How well do first-principles methods describe URhGe2 (Immm)?

Net moment: calculated: r²SCAN 0 μB/atom | measured: 0.192 μB (saturation moment per atom, single crystal, 2 K, SQUID magnetometry)